{"formula": "Ba2LuWO6", "sg": "P4/mmm", "case": "P4/mmm ordering, 67% unlike pairs", "xc": "r²SCAN", "cell volume per atom [Å^3/atom]": 14.6}
{"formula": "NbMo3Se6Te2", "sg": "P3m1", "xc": "r2SCAN+D3(BJ)", "cell volume per atom [Å^3/atom]": 22.0}
{"formula": "InBi (indium bismuthide)", "sg": "P4/nmm", "case": "under biaxial strain of -3.6% in the (100) plane", "xc": "r²SCAN", "cell volume per atom [Å^3/atom]": 30.4, "lab value": "unstrained InBi (P4/nmm): volume 29.88 Å³/atom (diffraction)"}
{"formula": "Hf2MnNi3", "sg": "R-3m", "xc": "PBEsol", "cell volume per atom [Å^3/atom]": 13.5}
{"formula": "RuNi3Al4", "sg": "P4/mmm", "xc": "r2SCAN+rVV10", "cell volume per atom [Å^3/atom]": 12.1}
{"formula": "hexagonal gallium(III) phosphide", "case": "at p = 2 GPa", "xc": "PET-OMAD-S+D3(BJ) (machine-learned potential)", "cell volume per atom [Å^3/atom]": 19.1, "lab value": "GaP (F-43m) at ambient pressure: volume 20.24 Å³/atom (diffraction)"}
{"formula": "Mg2HfGeO6", "sg": "R3", "case": "R3 order with 46% unlike pairs", "xc": "HSE06", "cell volume per atom [Å^3/atom]": 10.5}
{"formula": "Rb2TeCl4Br2", "sg": "I4/mmm", "xc": "HSE06", "cell volume per atom [Å^3/atom]": 33.6}
{"formula": "Re3Ru", "sg": "Imm2", "xc": "PBEsol", "cell volume per atom [Å^3/atom]": 14.2}
{"formula": "Hf2ZrTiSi4", "sg": "Pm", "case": "uniaxial strain ∥ [100]: -4.5%", "xc": "SevenNet-0 (machine-learned potential)", "cell volume per atom [Å^3/atom]": 16.5}
{"formula": "W2Mo2Se3Te5", "sg": "Cm", "xc": "rev-vdW-DF2", "cell volume per atom [Å^3/atom]": 23.5}
{"formula": "TiAg3", "sg": "Fm-3m", "xc": "EAM (force field)", "cell volume per atom [Å^3/atom]": 17.7}
{"formula": "SnPtS2Te2", "sg": "Imm2", "case": "uniaxial strain ∥ [010]: +1%", "xc": "r²SCAN", "cell volume per atom [Å^3/atom]": 26.8}
{"formula": "KLiCrO4", "sg": "I-4", "xc": "PET-MAD-S 1.6 (machine-learned potential)", "cell volume per atom [Å^3/atom]": 17.2, "lab value": "KLiCrO4 (Pna21): volume 15.01 Å³/atom (diffraction)"}
{"formula": "Ga7P2As3Sb2", "sg": "Cm", "case": "at 1 GPa", "xc": "r²SCAN", "cell volume per atom [Å^3/atom]": 23.3}
{"formula": "RbBiSTe", "sg": "R3m", "xc": "HSE06", "cell volume per atom [Å^3/atom]": 33.5}